First-principles data

Q: What does DFT-r2SCAN give for tetragonal V-Cr compound V$_3$Cr$_5$ in P4/mmm (+1% (110) biaxial strain)?
A: The strain perpendicular to the (110) plane is -0.969 %.

Task: estimate the DFT-r2SCAN result for rhombohedral indium tin antimonide InSnSb in R3m.
Answer: formation energy from the elements 0.0 eV/atom

Task: estimate the DFT-HSE06 result for trigonal CsZnCoH₆ in P312, #149 (at 3 GPa).
Answer: volume per atom 12 Å³/atom

Task: estimate the DFT (LDA) result for tetragonal BaO$_2$ in I4/mmm.
Answer: volume per atom 16 Å³/atom
Measurements on it find a volume of 16.33 Å³/atom (diffraction).

Q: What does PBEsol+D3(BJ) give for Bi2InO4F in C2/m (+1.6% biaxial strain in the (001) plane)?
A: The volume per atom is 14 Å³/atom.

Task: estimate the DFT-PBEsol result for tetragonal UNi$_2$B$_2$C in I4/mmm (under uniaxial strain of +1.5% in the [110] direction).
Answer: calculated band gap 0.0 eV

Q: What does PBEsol+SOC give for YTi2Al4 in I4/mmm?
A: The calculated band gap is 0.0 eV.

Q: What does PET-OMat-S+D3(BJ) (machine-learned potential) give for tetragonal CuC₄N₆ in P4₂/mnm, #136 (on the lattice of MnC4N6)?
A: The bulk modulus B is 15 GPa.

Q: What does DFT-PBEsol give for Cr3W2 in C2/m (remark: without LO-TO splitting)?
A: The ω$_{max}$(Γ) is 309 cm^-1.

Task: estimate the DFT-PBEsol result for rhombohedral barium tin oxide BaSnO$_3$ in R$\bar{3}$.
Answer: elastic stiffness coefficient c$_{33}$ 123.1 GPa, elastic stiffness coefficient c$_{44}$ 34.97 GPa, Voigt-Reuss-Hill Poisson ratio ν$_{VRH}$ 0.335, polycrystalline P-wave velocity 4.888 km s⁻¹, transverse acoustic velocity v$_T$ in polycrystalline form 2.434 km s⁻¹ and Debye temperature (elastic) 322.6 K
Measurements on BaSnO3 (Pm-3m) find a Poisson's ratio of 0.221 (polycrystal, 95% dense, ultrasonic pulse-echo) and a longitudinal speed of sound of 6.373 km/s (polycrystal, 95% dense, ultrasonic pulse-echo). Measurements on BaSnO3 (cubic, Pm-3m) find a transverse speed of sound of 3814 m/s (ceramic, ultrasonic pulse-echo) and a Debye temperature of 497 K (single crystal, calorimetric, undoped, flux-grown, specific heat).

Q: What does PET-OMAD-S (machine-learned potential) give for orthorhombic Ti-Pt-Al compound TiPt$_3$Al$_5$ in Imm2 (under uniaxial strain of +3% in the [100] direction)?
A: The volume per atom is 17 Å³/atom.

Q: What does BEEF-vdW give for Sc2CrNi9 in P4/mmm?
A: The total magnetic moment per atom is 0.1 Bohr magnetons per atom.

Q: What does r²SCAN+SOC give for cubic Fe-Co-Pb compound FeCo$_2$Pb in Fm$\bar{3}$m (fixed FeCo$_2$Ga cell)?
A: The total magnetic moment per atom is 1.5 Bohr magnetons per atom.

Task: estimate the DFT-r2SCAN result for triclinic TiTeSe$_4$O$_{12}$ in P$\bar{1}$.
Answer: formation energy from the elements -1.2 eV/atom

Task: estimate the DFT-HSE06 result for orthorhombic manganese zinc boride MnZnB in Cmmm (remark: doubtful: it relaxed to a cell whose proportions differ from the given one's by over 8%).
Answer: total magnetic moment per atom 1.1 Bohr magnetons per atom

Task: estimate the DFT-HSE06 result for trigonal Ga$_3$Al$_3$P$_4$N$_2$ in P3m1 (-1.2% (11$\bar{2}$0) biaxial strain).
Answer: volume per atom 17 Å³/atom